Computed values

Formula  Space group  Case  Functional  Computed band gap [eV]  experiment
ordered In0.5Al0.5P0.5As0.5  R3m, #160  (0001) plane strained biaxially by -0.5%  DSH  2.16  -
Au4ZnGe2  P4/mmm, #123  at the lattice parameters of Rh4ZnGe2  DFT-HSE06  0.00  -
ordered Ga0.5Al0.5BN2  R3m, #160  (0001) plane strained biaxially by +2%  r2SCAN50  7.10  -
B19 VPt  Pmma, #51  uniaxially strained by -1.6% along [010]  DFT-r2SCAN  0.00  -
LiBGeO4  I-4  on the lattice of LiBSiO4  DFT-r2SCAN  5.65  -
BaCaBeSb2  Cmc21  +0.8% biaxial strain in the (100) plane  DFT-r2SCAN  0.46  -
Li3VSe2Te2  Cmm2  on the lattice of Li3NbSe2Te2  DFT-HSE06  2.04  -
ordered Sn0.5Ge0.5  P-3m1, #164  (0001) plane strained biaxially by +1.6%  DFT-r2SCAN  0.00  -
BaAuPb3  I4mm  on the lattice of BaAuIn3  MS0  0.00  -
Li3Ga  Fm-3m, #225  (110) plane strained biaxially by -3.6%  DFT-r2SCAN  0.00  -
ZnMoO4  P2/c  +3% uniaxial strain along [001], other dimensions held  DFT-HSE06  3.77  unstrained ZnMoO4 (wolframite, P2/c): band gap = 3.22 eV
BaCO3  Imm2, #44  -  DFT-PBEsol  4.29  -
SbNS2Cl6  Immm, #71  -  HSE06+D3  2.96  -
rutile GeO2  P42/mnm  +2% uniaxial strain along [110]  DFT (LDA)  1.79  unstrained GeO2 (rutile, P42/mnm): band gap = 4.6 eV (single crystal, spectroscopic ellipsometry)
PbSiO4  P2/c, #13  -  LAK  1.20  -
Tl2HSBr  P2_1/m, #11  -  DFT-r2SCAN  2.13  -
CsBr  R3m  -  DD-r2SCANH  7.15  CsBr (Pm-3m): band gap = 7.3 eV
ordered Ti0.5Zr0.5Zn  P4/mmm, #123  at the lattice parameters of ScZrZn2  PBEsol+SOC  0.00  -
Mg4PdIn  I422, #97  -  DFT-HSE06  0.00  -
CaMgAu2Ga  I-4m2, #119  -  PBEsol+D3  0.00  -
MgZrIrCo  F-43m, #216  -  DFT-r2SCAN  0.00  -
VIr2Rh  P4/mmm, #123  -  r2SCAN+rVV10  0.00  -
TiIrRhCu  Pmmm  -  DFT (LDA)  0.00  -
chalcopyrite AgGaS2  I-42d, #122  -  DD-r2SCANH  2.63  band gap = 2.7 eV (300 K, thermal gap)
Hf2Zr2CN3  Pmmm, #47  -  rev-vdW-DF2  0.00  -
β-As2Te3  -  (0001) in-plane biaxial strain of +1.6%, no out-of-plane cell relaxation  HSE06+D3(BJ)  0.27  unstrained As2Te3 (monoclinic, C2/m): band gap = 1.0 eV (0 K)
In5GaP4Sb2  C222, #21  uniaxially strained by +0.5% along [010]  DFT-HSE06  0.65  -
ZrPbTe  P4/nmm, #129  -  DFT-HSE06  0.00  -
IrGa  Pnma, #62  -  DFT-r2SCAN  0.00  -
chalcopyrite ZnSiP2  I-42d  +1% biaxial strain in the (100) plane  DFT-HSE06  2.07  unstrained ZnSiP2 (I-42d): band gap = 2.13 eV (77 K, pseudodirect or indirect, weak, E perpendicular to c, possibly defect-related, absorption)
MgSnO3  R3c, #161  -  rSCAN  3.19  MgSnO3 (phase not stated): optical gap = 3.38 eV (film, direct allowed, spray-deposited from 1:1 Mg:Sn solution, annealed at 500 C, Tauc plot)
InGaAlN3  Cm, #8  (010) plane strained biaxially by -0.8%  DFT (LDA)  1.56  -